DFT results

Q: What does PBE give for PbSiCSn (Pmm2)?
A: The average volume per atom is 23.6 Å3/atom.

Task: estimate the GW (G₀W₀@PBE) result for SiGe (Imm2).
Answer: calculated minimum direct energy gap 1.589 eV

Task: estimate the PBEsol result for W3Mo2C5 (Cm).
Answer: unit-cell edge length a 7.552 Å, unit cell dimension b 2.900 Å, length of lattice vector c 9.840 Å, mass per unit volume 13.00 g cm⁻³, average nearest-neighbor distance ⟨dNN⟩ 2.185 Å and β (conventional cell) 107.7 deg

Task: estimate the PBE result for CdIn2Ge2 (I41/amd).
Answer: E_f 0.21 eV per atom

Task: estimate the PBE result for sinoite (disilicon dinitride oxide).
Answer: direction-averaged hole mass mh (harmonic mean) 2.348 m_0

Q: What does PBEsol give for Sn4SSe2Te (Pmmm)?
A: The average volume per atom is 26.7 Å3/atom.

Q: What does PET-OMat-S (machine-learned potential) give for In2AlAsSb2 (P3m1)?
A: The E_f is -0.13 eV per atom.

Task: estimate the PBEsol+U result for TiSiO4 (titanium orthosilicate) (I41md).
Answer: direction-averaged hole mass mh (harmonic mean) 1.586 m_0

Q: What does PBE give for BaTiV2O8 (I-4m2) (remark: doubtful: it includes the strain energy of another functional's geometry)?
A: The E_f is -2.41 eV per atom.

Q: What does PBE give for InAlO3 (R-3c)?
A: The direction-averaged hole mass mh (harmonic mean) is 1.804 m_0.

Task: estimate the PBE result for SnSi3Ge4 (P3m1).
Answer: average volume per atom 23.7 Å3/atom

Task: estimate the PBEsol result for La2YLuO6 (P3m1).
Answer: calculated minimum direct energy gap 3.540 eV

Task: estimate the HSEsol result for NaLiO (P63/mmc).
Answer: calculated minimum direct energy gap 5.061 eV

Task: estimate the PET-OMat-S (machine-learned potential) result for Hf3Zr (Pmm2) (biaxially strained by +2.4% in the (010) plane, cell otherwise fixed).
Answer: E(ε) − E(0) 18.14 meV/atom and average in-plane normal stress (+ tensile, − compressive) 5.143 GPa

Q: What does BLYP give for rock-salt TiN (Fm-3m)?
A: The average volume per atom is 9.9 Å3/atom.
In the lab, it shows a volume of 9.49 Å³/atom (diffraction).

Q: What does r2SCAN+rVV10 give for TaWSn2S8 (Pmm2)?
A: The average volume per atom is 21.4 Å3/atom.